* Rh8Hg3Zn2Sn3 (space group Pm-3m): DFT (r2SCAN) ρ 12.50 g/cm3, energy of cohesion 3.88 eV per atom, density of states at the Fermi level 0.21 per eV per atom
* Bi2MoO6 (space group Cmce): DFT (r2SCAN) ΔHf -1.69 eV per atom
* Na3CrO4 (space group I-42m): r²SCAN+U ρ 2.83 g/cm3, E_hull (compound itself excluded from the hull) 27 meV per atom
* Lu2Ni2Pb (space group Immm): DFT (r2SCAN) ρ 11.63 g/cm3, E_hull (compound itself excluded from the hull) 84 meV per atom, energy of cohesion 4.59 eV per atom, density of states at the Fermi level 0.54 per eV per atom
* LaSmSb (space group P4/nmm): DFT (r2SCAN) (remark: 4f moments left out; the magnetic order is undecided) largest site-resolved magnetic moment 0.20 Bohr magnetons, volume magnetization μ0M 0.05 T, Fermi-level spin polarization magnitude 19 %, min(E_non-FM) − EFM 5 meV per magnetic atom
* MgVBrCl3 (space group P2/m): r²SCAN linear response, Monte Carlo T_N (linear response) 239 K
* Li3Ni3MnO8 (space group C2/m): DFT (r2SCAN) (remark: the magnetic order is undecided) net magnetization 0.00 μB/atom
* Rb3Mn2Br7 (space group P6_3): DFT (r2SCAN) (remark: the magnetic order is undecided) largest site-resolved magnetic moment 4.50 Bohr magnetons, volume magnetization μ0M 0.00 T, min(E_non-FM) − EFM -11 meV per magnetic atom
* RbPaF6 (space group Cmme): DFT (r2SCAN) ρ 4.97 g/cm3, E_hull (compound itself excluded from the hull) -37 meV per atom, energy of cohesion 5.45 eV per atom
* Nb2Be15Ga2 (space group R-3m): DFT (r2SCAN) net magnetization 0.00 μB/atom
* CsClO4 (space group R3m): hybrid DFT (HSE06) calculated band-gap energy 7.28 eV
* Ra4SnSe2 (space group I4_1/amd): DFT (r2SCAN) calculated minimum direct band gap 0.33 eV
* PbHfCl6 (space group P-31c): r²SCAN+rVV10 ρ 4.56 g/cm3, E_hull (compound itself excluded from the hull) 12 meV per atom, energy of cohesion 4.10 eV per atom
* HBO2 (space group P41): r²SCAN+rVV10 ρ 2.76 g/cm3, E_hull (compound itself excluded from the hull) 58 meV per atom, energy of cohesion 5.56 eV per atom [experiment: HBO2 (metaborite, cubic, P-43n): density 2.47 g/cm³]
* VBr4F (space group Fmm2): r²SCAN+D4 average volume per atom 31.5 A^3/atom
* Cs2Pt3S4 (space group Fmmm): DFT-PBE average volume per atom 28.7 A^3/atom [experiment: volume 26.22 Å³/atom (diffraction)]
* Al2VO4 (space group Imma): hybrid DFT (HSE06) largest site-resolved magnetic moment 2.12 Bohr magnetons, volume magnetization μ0M 0.00 T, min(E_non-FM) − EFM -239 meV per magnetic atom
* K4IrO5 (space group I4): DFT (r2SCAN) net magnetization 0.00 μB/atom
* Sc5Ga3 (space group P63/mcm): DFT (r2SCAN) ΔHf -0.59 eV per atom [experiment: formation enthalpy -475.2 kJ/mol (powder, 298 K, direct synthesis calorimetry)]
* LiLu3O5 (space group P-1): hybrid DFT (HSE06) average volume per atom 13.1 A^3/atom
* RbSnCl3 (space group Pnma): r²SCAN+rVV10 ρ 3.29 g/cm3, E_hull (compound itself excluded from the hull) 33 meV per atom, energy of cohesion 3.30 eV per atom
* GdHO (space group F-43m): DFT-PBE ΔHf -2.22 eV per atom
* LaTa2O6 (space group Pmma): DFT (r2SCAN) (remark: the magnetic order is undecided) largest site-resolved magnetic moment 0.05 Bohr magnetons, volume magnetization μ0M 0.03 T, Fermi-level spin polarization magnitude 28 %, min(E_non-FM) − EFM 0.0 meV per magnetic atom
* monoclinic PbSeO4: hybrid DFT (HSE06) calculated band-gap energy 5.13 eV [experiment: band gap 4.3 eV (powder, diffuse reflectance)]
* Ba4HgZnP4 (space group Cm): r²SCAN+rVV10 net magnetization 0.00 μB/atom
* Tl2PbBr4 (space group Pbam): r²SCAN+rVV10 net magnetization 0.00 μB/atom
* CaMg2Sb2 (space group P-3m1): DFT-PBE net magnetization 0.00 μB/atom
* CrB2O3F2 (space group Cm): r²SCAN+rVV10 ΔHf -2.63 eV per atom
* Hg3MnS2F6 (space group P-3m1): r²SCAN+U+rVV10 average volume per atom 17.7 A^3/atom
* Cs2AgAsCl6 (space group Amm2): r²SCAN+rVV10 average volume per atom 29.1 A^3/atom
* CsMnSb (space group P4/nmm): DFT (r2SCAN) ΔHf -0.53 eV per atom
* CoWO2F4 (space group C2): DFT-PBE largest site-resolved magnetic moment 2.57 Bohr magnetons, volume magnetization μ0M 0.28 T, min(E_non-FM) − EFM -5 meV per magnetic atom